Calculated properties

formula, symmetry, expt., theory, remark, result
Dion–Jacobson perovskite RbSr2Nb3O10, -, -, G₀W₀@r²SCAN (with r²SCAN's spin-orbit coupling added), -, computed least direct gap by G0W0 with spin-orbit coupling 3.80 eV; computed excess of the least direct gap over the band gap by G0W0 with spin-orbit coupling 0.49 eV
Mo1 O8 V2, #35, -, r2SCAN meta-GGA, -, electronic permittivity by r2SCAN 5.85
Ca4 Mg3, #139, -, r2SCAN meta-GGA, -, net magnetic moment 0.00 μB/atom
Al1 H6 La1, #166, -, r2SCAN meta-GGA, -, density 3.69 g/cm³; energy above competing phases -52 meV/atom; cohesive energy 3.12 eV/atom
(0001) Al1 Bi1 O6 Te1 surface, #149, -, r2SCAN meta-GGA, -, surface energy 0.83 J/m2
(102) Ir1 La4 surface, #57, -, DFT (PBEsol), -, work function 2.69 eV
Sb2AsSe2, C2/m, -, r²SCAN+D4, -, computed band gap of a free layer 0.90 eV
TlMnZrF7, Cmcm, -, r²SCAN+U, -, shear modulus 27 GPa; Young's modulus 73 GPa
Zr3CSb, Cmcm, -, r2SCAN meta-GGA, -, bulk modulus 142 GPa
Ag1 Cs2 Nb1 S4, #70, -, an optimally tuned hybrid with spin-orbit coupling, -, computed band gap 4.01 eV
(310) Ga15 Ge4 Sb8 Te4 W1 surface, #8, -, r²SCAN+rVV10, -, surface energy 0.71 J/m2
Al1 Pd4 Zn3, #139, -, r2SCAN meta-GGA, -, density 9.62 g/cm³; energy above competing phases 12 meV/atom; cohesive energy 3.71 eV/atom; states at Fermi level 0.38 per eV per atom
BaCu8As4, I4/m, volume 16.69 Å³/atom (diffraction), r2SCAN meta-GGA, -, volume 16.4 Å³/atom
(11-23) Cu3 Se3 Tl1 surface, #148, -, r2SCAN meta-GGA, -, surface energy 0.26 J/m2
(010) La1 O8 Ru1 Sr3 Zn1 surface, #38, -, r²SCAN+rVV10, a learned potential puts a cut that couldn't be used 0.14 J/m² lower; the crystal distorts in a learned potential, semilocal electron affinity 3.84 eV; semilocal ionisation energy 5.23 eV
Ho4 In3, #139, -, r²SCAN+rVV10, -, volume 26.3 Å³/atom
K1 Na1 O5 Si2, #14, -, r2SCAN meta-GGA, -, bulk modulus 45 GPa
Cs1 Nb1 S4 Tl2, #121, -, r²SCAN+rVV10, -, volume 30.5 Å³/atom
(001) Be1 P2 Sn1 surface, #122, -, r2SCAN meta-GGA, -, surface energy 1.05 J/m2
Sc7Mg5, Cm, -, r2SCAN meta-GGA, -, net magnetic moment 0.00 μB/atom
Li1 Nd1 O2, #14, -, "HSE06 (on a learned potential's structures, which DFT didn't relax again where its forces were small, with any size correction from that potential's own relaxations, and in HSE06's lattice)", -, "migration barrier for interstitial H in all three directions, by HSE06 0.766 eV"
Y3C, R-3m, -, r²SCAN+D4, -, volume 25.8 Å³/atom
Ba1 Ca1 Si1, #62, -, "the study of doping limits (r²SCAN+rVV10, against HSE06's band edges)", -, n-type doping limit below the conduction-band bottom -0.858 eV
(310) C4 Ta5 surface, #87, -, r2SCAN meta-GGA, -, surface energy 2.12 J/m2